First-principles data

When a neutral Se vacancy in CdPbSSe (R3m, no. 160) (simulation box of 28 atoms) is calculated with LAK, the calculated largest energy gap near the Fermi level is 0.901 eV and the calculated ε(lowest unoccupied) − ε(highest occupied) is 0.319 eV. We ran DFT-LDA on the (11-20) AgHg2InY4 surface (R-3m, no. 166) (thickness t = 12.9 Å) (remark: doubtful: it includes the strain energy of another functional's geometry) and found that its surface formation energy is 1.32 J/m2. We ran PET-MAD-S 1.6+D3(BJ) (machine-learned potential) on Cl4I2Li3Na3 (P2/m, no. 10) and found that its ΔEf is -1.94 eV per atom. When the (1 0 1) CoTa2 surface (I4/mcm, no. 140) (thickness t = 7.7 Å) is calculated with DFT (PBE), the surface formation energy is 2.77 J/m2. When CuNiSn8 (C222, no. 21) is calculated with DFT (PBE) (remark: doubtful: it includes the strain energy of another functional's geometry), the ΔEf is -0.02 eV per atom. We ran Stillinger-Weber (force field) on the (110) surface of zinc-blende CdTe (F-43m) (6.9 Å film) and found that its surface formation energy is 0.55 J/m2. We ran HSE06@PBE on a sheet of PS3Zn (C2/m, no. 12) (thickness 1 layer) and found that its calculated bandgap is 3.38 eV. In experiments on bulk PS3Zn (C2/m), the band gap is 3.5 eV. We ran MS2 on a neutral P vacancy (site 2 of 4) in ordered Ga0.75Al0.25P (P3m1, no. 156) (simulation box of 32 atoms) (remark: doubtful) and found that its net μ_spin per cell is 0.430 μB and its largest local spin magnetic moment μ_spin is 0.041 μB. We ran PET-MAD-S 1.6 (machine-learned potential) on the (0 0 1) ordered Mg0.5Zn0.5 surface (C2/m, no. 12) (thickness t = 18.4 Å) and found that its surface formation energy is 0.88 J/m2. We ran DFT (PBE) on the (0 0 1) N3NbTi2 surface (I4/mmm, no. 139) (thickness t = 12.8 Å) and found that its electron work function is 3.18 eV. When inverse spinel Ga2MgO4 (Imma, no. 74) is calculated with HSE06@PBE, the calculated largest energy gap near the Fermi level is 4.399 eV and the calculated ε(lowest unoccupied) − ε(highest occupied) is 4.399 eV. We ran vdW-DF-C09 on the (100) surface of CaLaAlO4 (I4mm) (3.7 Å film) (remark: doubtful: it includes the strain energy of another functional's geometry) and found that its surface formation energy is 1.49 J/m2. When a (100) film of NiSi (~10 Å thick, outermost Si replaced by Ge) is calculated with DFT (PBE), the average distance from each atom to its closest neighbor is 2.313 Å, the vertical distance between the top and bottom atoms is 9.796 Å and the nearest-neighbor distance between a substituted site and the rest of the film is 2.430 Å. We ran DFT (PBEsol) on Bi substituting for Te in PbSnSeTe (R3m) (1 in 7) (remark: doubtful) and found that its substitution energy E_sub is 1.05 eV. We ran r²SCAN+rVV10 on a sheet of O2PbSn (P4/nmm, no. 129) (2-layer) and found that its electron affinity χ is 2.02 eV. We ran r²SCAN0 on zinc-blende AlAs (F-43m) and found that its calculated largest energy gap near the Fermi level is 3.150 eV and its calculated ε(lowest unoccupied) − ε(highest occupied) is 3.150 eV. Measurements on it find a band gap of 2.16 eV (cubic, indirect). We ran r2SCAN meta-GGA on an In substitutional on Sn in Au5Sn (R32, no. 155) (1 of 4 replaced) (remark: doubtful) and found that its density of states N(E) averaged over approximately EF ± 0.4 eV is 0.283 states/eV per atom. When a sheet of ordered Hf0.5Ti0.5SSe (Cm, no. 8) (thickness 1 layer) is calculated with DFT (PBE), the electron affinity χ is 5.44 eV. We ran DFT (PBEsol) on ordered NaTa0.5Nb0.5S3 (R3, no. 146) and found that its hole effective mass mh* harmonically averaged over directions is 0.807 m₀. When V3IrO8 (P2/m) is calculated with DFT-LDA, the atomic volume is 9.6 A^3/atom. We ran DFT-LDA on a neutral Al vacancy (site 2 of 3) in ordered ZnGa0.5Al1.5O4 (Cm, no. 8) (simulation box of 28 atoms) (remark: doubtful: the moment doesn't fit the electron count, so bands are partly filled on this k-mesh) and found that its net μ_spin per cell is 2.749 μB and its largest local spin magnetic moment μ_spin is 0.358 μB. We ran DFT (PBEsol) on PdSSe (P2_13, no. 198) (remark: doubtful: the average over energy may be far from the value at the Fermi level itself, and can even change the other way) and found that its density of states N(E) averaged over approximately EF ± 0.4 eV is 0.553 states/eV per atom. When the (1 0 0) ReW4 surface (C2/m, no. 12) (thickness t = 6.5 Å) is calculated with DFT (PBE), the density of states N(E) averaged over approximately EF ± 0.2 eV is 1.133 states/eV per atom. When Cl4K2Pd (P4/mmm, no. 123) is calculated with rSCAN, the CBM effective mass is 1.00 m₀.